Calculated properties

| crystal | symmetry | system | method | cell volume per atom [Å^3/atom] | experiment |
|---|---|---|---|---|---|
| C<sub>4</sub>H<sub>3</sub>FeO<sub>4</sub>P | Cc | - | rVV10 | 13.4 | volume 14.06 Å³/atom (123 K, diffraction) |
| C<sub>20</sub>H<sub>14</sub>N<sub>2</sub> | P-1 | at 2 GPa | r²SCAN+D3(BJ)-ATM | 8.1 | C20H14N2 (P-1) at ambient pressure: volume 9.28 Å³/atom (296 K, diffraction) |
| Mg<sub>4</sub>Sn<sub>3</sub> | Immm | at 0.5 GPa | DFT-r2SCAN | 23.1 | - |
| In<sub>3</sub>ScTi<sub>2</sub> | Cmmm | - | DFT-PBEsol | 19.4 | - |
| Au<sub>2</sub>In<sub>2</sub>Mg<sub>2</sub>Sr | R-3m | - | DFT-HSE06 | 24.5 | - |
| AsIn<sub>6</sub>S<sub>4</sub> | Cmcm | - | SevenNet-l3i5 (machine-learned potential) | 26.9 | - |
| MoIr3 | P63/mmc | -1.5% uniaxial strain along [1-100] | DFT-HSE06 | 14.1 | unstrained MoIr3 (P63/mmc): volume 14.29 Å³/atom (diffraction) |
| F<sub>3</sub>In | R-3c | -0.75% equibiaxial strain in (0001) | PET-OMat-S (machine-learned potential) | 16.0 | unstrained F3In (R-3c): volume 15.19 Å³/atom (diffraction) |
| 9R Li | - | - | DFT-PBEsol | 20.1 | volume 21.06 Å³/atom (20 K, diffraction) |
| Cd<sub>3</sub>S<sub>4</sub>Zn | R-3m | at 12 GPa | PBEsol+D3 | 16.6 | - |
| C<sub>4</sub>Ge<sub>7</sub>Si | P3m1 | - | SCAN | 15.2 | - |
| Ag<sub>3</sub>HfZr<sub>2</sub> | I4/mmm | - | DFT-PBEsol | 18.8 | - |